| compound | symmetry | case | method | remark | result | expt. |
|---|---|---|---|---|---|---|
| neptunium monosulfide | Fm-3m | - | DFT-r2SCAN | - | density of states within about 0.2 eV of the Fermi energy 1.776 states/eV per atom; avg. Fermi velocity v<sub>F</sub> 1.731 10⁵ m/s; spin polarisation near the Fermi level 68.09 %; largest on-site spin moment 3.871 μB | ordered moment = 0.7 μB (for Np) |
| SrCa<sub>2</sub>Au | Pnma | - | DFT-r2SCAN | - | lattice parameter a 7.982 Å; lattice constant b 10.38 Å; cell length c 6.898 Å; mass per unit volume 4.241 g/cm^3; average nearest-neighbor distance ⟨d<sub>NN</sub>⟩ 3.064 Å; shortest interatomic distance 3.040 Å | - |
| Sc4CoSb | C2/c | (001) surface, 12.6 Å film | DFT-HSE06 | doubtful: it includes the strain energy of another functional's geometry | surface energy per unit area 1.40 J/m^2 | - |
| Ca<sub>3</sub>Pd<sub>2</sub>Au<sub>7</sub> | C2/m | - | DFT-r2SCAN | - | shortest interatomic distance 2.736 Å | - |
| La<sub>2</sub>Pt<sub>3</sub>As | Fmmm | Bi-on-As substitution (Bi<sub>As</sub>), substitution level 1/6 | vdW-DF2 | - | density of states within about 0.4 eV of the Fermi energy 0.494 states/eV per atom | - |
| MoIr | P4/mmm | - | HISS+SOC | - | calculated band-gap energy 0.00 eV | MoIr (Pmma): band gap = 0 eV (a metal, no gap) |
| (010) Zr<sub>6</sub>N<sub>5</sub>O surface | C2/m | thickness t = 9.7 Å | DFT-PBEsol | - | surface energy per unit area 3.14 J/m^2 | - |
| (0001) ZrCu<sub>3</sub> surface | P6<sub>3</sub>/mmc | thickness t = 8.4 Å | HISS | - | density of states within about 0.2 eV of the Fermi energy 0.605 states/eV per atom | - |
| Cs<sub>2</sub>Pt<sub>3</sub>Se<sub>4</sub> | Fmmm | Br-on-Se substitution (Br<sub>Se</sub>), substitution level 1/16 | r2SCAN+D3(BJ) | - | substitutional energy 1.15 eV | - |
| Sc<sub>2</sub>Pd<sub>2</sub>Sn | P4/mbm | Pb-on-Sn substitution (Pb<sub>Sn</sub>), substitution level 1/6 | DFT-r2SCAN | - | substitutional energy 0.45 eV | - |
| discandium carbide | P-3m1 | La-on-Sc substitution (La<sub>Sc</sub>), substitution level 1/18 | vdW-DF2 | - | substitutional energy 0.97 eV | - |
| TaNiP | Pnma | (010) surface, 5.3 Å film | PBEsol+DMFT | - | maximum long-time d-shell magnetic moment in the paramagnetic phase 0.051 μB; maximum short-time (τ = 0) d-shell moment 1.005 μB; quasiparticle mass renormalization 1.086 | - |
| SrCa<sub>3</sub>Mg | Pm-3m | Y-on-Sr substitution (Y<sub>Sr</sub>), substitution level 1/6 | DFT-PBEsol | - | avg. dopant–NN distance (14 neighbors) 3.786 Å; change in average atomic volume -1.739 % | - |
| Sc<sub>4</sub>RhCo<sub>2</sub>Zn | R-3m | Pt-on-Rh substitution (Pt<sub>Rh</sub>), substitution level 1/4 | PBEsol+DMFT | - | maximum long-time d-shell magnetic moment in the paramagnetic phase 0.344 μB; maximum short-time (τ = 0) d-shell moment 1.472 μB | - |
| Sc<sub>3</sub>Ir<sub>2</sub>Cu | P2/m | - | SevenNet-0 (machine-learned potential) | - | cell volume per atom 17.2 Å³/atom | - |
| GeSnSiC<sub>3</sub> | P1 | - | PBEsol+SOC | - | calculated band-gap energy 0.00 eV | - |
| In2TeSe | P-3m1 | - | SevenNet-0+D3(BJ) (machine-learned potential) | - | cell volume per atom 32.6 Å³/atom | - |
| LuSc<sub>3</sub>Ge<sub>4</sub> | Cm | - | DFT-r2SCAN | - | cell volume per atom 19.6 Å³/atom | - |
| TiNbSi | P31m | Mo-on-Ti substitution (Mo<sub>Ti</sub>), substitution level 1/9 | PET-OMat-S (machine-learned potential) | - | substitutional energy 0.68 eV | - |
| Mg<sub>2</sub>Zn<sub>5</sub>O<sub>7</sub> | C2/m | Cd-on-Zn substitution (Cd<sub>Zn</sub>) (site 1 of 3), substitution level 1/15 | r2SCAN0 | - | calculated max. energy gap near E<sub>F</sub> 4.229 eV; calculated E<sub>gap</sub> (HOMO-LUMO) 4.229 eV | - |
| (110) double perovskite Ba<sub>2</sub>YOsO<sub>6</sub> surface | - | thickness t = 11.8 Å | DFT-HSE06 | not the ground state | largest on-site spin moment 1.667 μB | - |
| In<sub>2</sub>Ga<sub>4</sub>As<sub>5</sub>Sb | C2 | P-on-As substitution (P<sub>As</sub>) (site 1 of 3), substitution level 1/10 | MS-B86bl | - | calculated E<sub>gap</sub> (HOMO-LUMO) 0.199 eV | - |
| (001) ZrCoGe surface | Pnma | thickness t = 3.6 Å | SOGGA | doubtful: it includes the strain energy of another functional's geometry | surface energy per unit area 2.49 J/m^2 | - |
| Ca<sub>5</sub>Pd<sub>2</sub>Ge | Fmmm | neutral Ca vacancy (V<sub>Ca</sub>) (site 1 of 3), relative to the pure elements, supercell of 32 atoms | DFT-r2SCAN | doubtful: a label or description may not fit the structure that was computed | E<sub>form</sub> 1.05 eV | - |